Calculations on CdCN2 (space group I-42d) (on the lattice of ZnCN2) with DFT-HSE06 (remark: doubtful: a control may not isolate what it is meant to, or may not be quite as described) yield a calculated VBM–CBM gap of 3.78 eV.
Calculations on BaRhCu2 (space group R3m) with PET-MAD-S 1.6 (machine-learned potential) yield an elastic modulus C44 of 11.42 GPa and a ν_VRH of 0.330.
With Stillinger-Weber (force field), we obtain for CdS (space group C2) (remark: doubtful) a V/N of 24.3 A^3/atom. In experiments on CdS (F-43m), the volume is 24.81 Å³/atom (diffraction).
Calculations on BaSr5Si2O10 (space group Fmm2) with evGW@r2SCAN yield a calculated VBM–CBM gap of 6.13 eV.
With MACE-MPA-0 (machine-learned potential), we obtain for Sc2TaZn6 (space group P6/mmm) (remark: without LO-TO splitting) a highest-frequency Γ mode without LO–TO splitting of 235 cm^-1.
With DFT-r2SCAN, we obtain for CdZn2S3 (space group Cc) (at 4 GPa) a V/N of 20.3 A^3/atom.
With r2SCAN+D3(BJ), we obtain for CH3Cl (space group Cmc21) (at 6 GPa) a lowest optical phonon frequency at Γ (imaginary shown as negative) of 130.0 cm^-1.
With DFT-PBEsol, we obtain for W2GeSi3 (space group P4/mmm) a bulk modulus of 222 GPa.
Calculations on Cd7Sn (space group Fm-3m) with MACE-MPA-0 (machine-learned potential) yield a lowest optical phonon frequency at Γ (imaginary shown as negative) of 27.73 cm^-1.
Calculations on Ti4RhPd (space group P4/mmm) with DFT-r2SCAN yield an average DOS within approximately ±0.2 eV of the Fermi level of 0.627 states/eV per atom.
Calculations on AuPbAs (space group P3m1) with DFT-PBEsol yield a bulk modulus of 69 GPa.
With DFT-HSE06, we obtain for Ag6N2O6SeS (space group R3) a calculated VBM–CBM gap of 2.36 eV.
With HSE06+D3(BJ), we obtain for N2S3O (space group Cc) (at 4 GPa) (remark: without LO-TO splitting) a highest-frequency Γ mode without LO–TO splitting of 1117 cm^-1.
With WC, we obtain for KTlI2 (space group R3m) (+4.5% uniaxial strain along [11-20]) a V/N of 42.7 A^3/atom.
With DFT-r2SCAN, we obtain for Rb2HgSe (space group Fm-3m) a V/N of 35.3 A^3/atom.
With DFT-r2SCAN, we obtain for Ca3N2 (space group P-3m1) (remark: without LO-TO splitting) a highest-frequency Γ mode without LO–TO splitting of 418 cm^-1.
Calculations on CoSF (space group P3m1) (on the lattice of IrSF) with rVV10 yield a calculated VBM–CBM gap of 0.36 eV.
Calculations on full-Heusler FeCo2Ge (+0.8% uniaxial strain along [111]) with PBEsol+DMFT yield a largest long-lived d-shell local moment in the paramagnetic state of 2.576 Bohr magnetons and a highest instantaneous on-site magnetic moment of the d electrons of 2.763 Bohr magnetons.
Calculations on Sr2CdI6 (space group C2/m) with rVV10 yield a formation enthalpy of -1.66 eV atom⁻¹.
With DFT-r2SCAN, we obtain for Mg5NbO6 (space group C2/m) (remark: doubtful: a missing or small moment may come from starting with too little spin, or none) a ⟨d⟩ from the Nb site to its 6 NNs of 2.234 Å.
Calculations on Mg4Mn4SiGe3 (space group I4mm) with DFT-PBEsol yield a bulk modulus of 94 GPa.
With GW (G0W0@HSE06), we obtain for K2Mg2PSb (space group P4mm) a calculated smallest direct gap of 2.455 eV.
With DFT-r2SCAN, we obtain for PbZn3Se3Te (space group P3m1) (on the lattice of CdZn3Se3Te) a lowest optical phonon frequency at Γ (imaginary shown as negative) of -26.27 cm^-1.
Calculations on Be2ZnCd3Te6 (space group P1) with DFT-r2SCAN yield a speed of sound (longitudinal, polycrystalline) of 3.697 km s⁻¹, a transverse elastic wave velocity in the polycrystal of 1.989 km s⁻¹ and a Debye temperature from elastic constants of 214.3 K.
Calculations on B2NP (space group P3m1) (+1% biaxial strain in the (10-10) plane) with DFT-HSE06 (remark: without LO-TO splitting) yield a highest-frequency Γ mode without LO–TO splitting of 985 cm^-1.
Calculations on In2PAs (space group R3m) with DFT-HSE06 yield a calculated VBM–CBM gap of 0.77 eV.
Calculations on Sc2IrCu (space group Fm-3m) (+2.4% biaxial strain in the (110) plane) with revTPSS yield an average DOS within approximately ±0.2 eV of the Fermi level of 0.606 states/eV per atom and a Fermi-surface average of vF of 4.751 10⁵ m/s.
Calculations on PdCo2Sn4 (space group R-3m) with DFT-PBEsol yield an average DOS within approximately ±0.2 eV of the Fermi level of 0.589 states/eV per atom, a Voigt–Reuss–Hill shear modulus of 50.76 GPa, a Hill-averaged Young's modulus of 133.6 GPa, an elastic modulus C11 of 169.9 GPa, an elastic modulus C12 of 99.81 GPa and an elastic modulus C13 of 90.35 GPa.
With SevenNet-l3i5+D3(BJ) (machine-learned potential), we obtain for CaIn2O4 (space group Cmcm) a Voigt–Reuss–Hill shear modulus of 61.21 GPa, a Hill-averaged Young's modulus of 159.6 GPa, a ν_VRH of 0.303, a speed of sound (longitudinal, polycrystalline) of 5.932 km s⁻¹, a transverse elastic wave velocity in the polycrystal of 3.151 km s⁻¹ and a Debye temperature from elastic constants of 447.7 K.
Calculations on Sb4SeTe5 (space group R-3m) with r2SCAN+rVV10 yield an a-axis length of 4.243 Å, a c-axis lattice parameter of 61.29 Å, a density of 6.275 g/cm³ and a nearest-neighbor distance averaged over all atoms of 3.010 Å.
Calculations on CaGeS2 (space group Pm) with MACE-MPA-0 (machine-learned potential) yield a Voigt–Reuss–Hill shear modulus of 20.89 GPa, a Hill-averaged Young's modulus of 54.29 GPa, a ν_VRH of 0.299, a speed of sound (longitudinal, polycrystalline) of 4.757 km s⁻¹, a transverse elastic wave velocity in the polycrystal of 2.546 km s⁻¹ and a Debye temperature from elastic constants of 298.7 K.
Calculations on Sr2PtZn (space group Amm2) with PET-OMAD-S (machine-learned potential) yield a formation enthalpy of -0.54 eV atom⁻¹.